With GGA-PBEsol, we obtain for KBa2O6I (R-3) (-0.8% [11-20] uniaxial strain) (remark: doubtful: the cells may differ in a second way, such as a distortion that only some of them made, so their differences needn't come from the stated change) a directionally averaged hole effective mass (harmonic mean) of 2.097 m_e, a strain energy per atom of -0.071 meV per atom and a σ (uniaxial, tension positive) of 0.098 GPa.

With PET-OMat-S (machine-learned potential), we obtain for MgHg7S4Se4 (P3m1) ((11-20) biaxial strain, ε = -1.2%) a V/N of 28.1 Å³ per atom.

With SCAN+rVV10, we obtain for FeRh2Al (P4/mmm) a calculated E_gap of 0.00 eV.

With PET-MAD-S 1.6 (machine-learned potential), we obtain for epsilon-iron monosilicide (-4.5% biaxial strain parallel to (110), zero out-of-plane strain) a strain energy per atom of 80.73 meV per atom and an average in-plane stress (σxx + σyy)/2 (tensile > 0) of -29.71 GPa.

With HSE06+D3(BJ), we obtain for C9H5N (P-1) (remark: doubtful) a me* of 1.95 m_e.

Calculations on Zr4Pt4SnGeSi2 (Pm) (-2.4% uniaxial strain along [001]) with HSE06 yield a V/N of 19.4 Å³ per atom.

With evGW0@r2SCAN, we obtain for Sr2CuO2I (R-3m) a calculated direct gap Eg,dir of 4.093 eV.

Calculations on Na2AgAsS4 (I-4) with PET-MAD-S 1.6 (machine-learned potential) yield an elastic stiffness c44 of 11.62 GPa, a Poisson's ratio (Hill) of 0.349, a vL (polycrystal) of 3.806 km/s, a speed of sound (shear waves, polycrystal) of 1.831 km/s and a θD from elastic constants of 215.0 K.

With revTPSS, we obtain for Nb3MoRu2 (P4/mmm) (-0.75% uniaxial strain along [001]) a strain energy per atom of 0.966 meV per atom and a σ (uniaxial, tension positive) of -2.278 GPa.

Calculations on FeAlGe (P42/mmc) with GGA-PBEsol yield a calculated E_gap of 0.00 eV.

With HSE06, we obtain for RbK2P (P4/mmm) (P4/mmm ordering, 67% unlike pairs) (remark: doubtful: it includes the strain energy of another functional's geometry) an energy relative to the ordered Fm-3m structure of 245.6 meV per atom.

With vdW-DF3-opt1, we obtain for Ca6Tl2O (Fm-3m) a DOS within ~0.2 eV of EF of 1.077 states/eV per atom.

Calculations on Pd2In3Bi (Fmm2) with r²SCAN (remark: without LO-TO splitting) yield a top zone-centre optical mode of 184 cm⁻¹.

Calculations on WCrPt6 (Pmm2) with PBEsol+DMFT yield a maximum dynamically screened moment of a d shell in the paramagnetic state of 3.501 μB and a highest instantaneous on-site magnetic moment of the d electrons of 3.759 μB.

Calculations on TiMo5Ir2 (P-4m2) with MS2 yield a DOS within ~0.2 eV of EF of 0.968 states/eV per atom.

Calculations on Sr2ZnBN3 (P4/mmm) with BEEF-vdW yield a V/N of 16.5 Å³ per atom.

With rVV10, we obtain for ZrNi2Si2 (I4/mmm) ((001) biaxial strain, ε = -1%) a DOS within ~0.2 eV of EF of 0.613 states/eV per atom.

Calculations on Hg2BiSbO6 (R-3) with PET-OMat-S (machine-learned potential) yield a lowest optical phonon frequency at Γ (imaginary shown as negative) of 34.56 cm⁻¹.

Calculations on Pd2ScTe3 (P-3m1) with MACE-MPA-0 (machine-learned potential) (remark: doubtful: the cell is unstable against strain in DFT) yield an elastic stiffness c11 of -206.0 GPa, an elastic stiffness c12 of 304.6 GPa, an elastic stiffness c13 of 40.93 GPa, an elastic stiffness c33 of 49.23 GPa and an elastic stiffness c44 of -73.28 GPa.

Calculations on fluorite titanium dioxide with MACE-MPA-0 (machine-learned potential) yield a V/N of 9.4 Å³ per atom. In the lab, TiO2 (P42/mnm) shows a volume of 10.39 Å³/atom (300 K, diffraction).

With revTPSS, we obtain for MoRuFe2 (P4/mmm) (remark: not the ground state) a calculated E_gap of 0.00 eV.

With r²SCAN, we obtain for PbGe7 (P-4m2) an elastic stiffness c33 of 102.4 GPa, an elastic stiffness c44 of 47.80 GPa, a Poisson's ratio (Hill) of 0.229, a vL (polycrystal) of 4.397 km/s, a speed of sound (shear waves, polycrystal) of 2.608 km/s and a θD from elastic constants of 294.5 K.

With AM05, we obtain for Ni2B (I4/mcm) (+0.5% uniaxial strain along [001]) a calculated E_gap of 0.00 eV. When unstrained Ni2B (I4/mcm) is measured, the band gap is 0 eV (metallic, no gap).

Calculations on tetragonal diplatinum silicide (-1% [110] uniaxial strain) with HSE06 yield a calculated E_gap of 0.00 eV.

With GGA-PBEsol, we obtain for Ga4Al3As7 (R3) a me* of 0.06 m_e.

With LAK, we obtain for Ba2PbMoO6 (C2/m) (remark: doubtful) a directionally averaged hole effective mass (harmonic mean) of 0.411 m_e.

Calculations on In2Ga2B4AsP7 (P1) (P1 order with 17% unlike pairs) with evGW@r2SCAN (remark: doubtful: a label or description may not fit the structure that was computed) yield a calculated direct gap Eg,dir of 1.035 eV.

With MACE-MPA-0 (machine-learned potential), we obtain for Ca2Mg2SiGe (Pmn21) an energy relative to the ordered Pmc21 structure of -0.307 meV per atom.

Calculations on LaZnAl (P63mc) (keeping the LaZnIn lattice) with BLYP yield a DOS within ~0.2 eV of EF of 0.211 states/eV per atom.

With r²SCAN, we obtain for Pd2CdIn5 (Amm2) (at 3 GPa) a V/N of 20.6 Å³ per atom.

Calculations on Na4NiO4 (C2/m) with HSE06 yield a magnetic moment of 0.22 μB/atom.

With evGW0@r2SCAN, we obtain for ZnAl2O4 (zinc aluminate) (Cmcm) a calculated E_gap of 6.47 eV.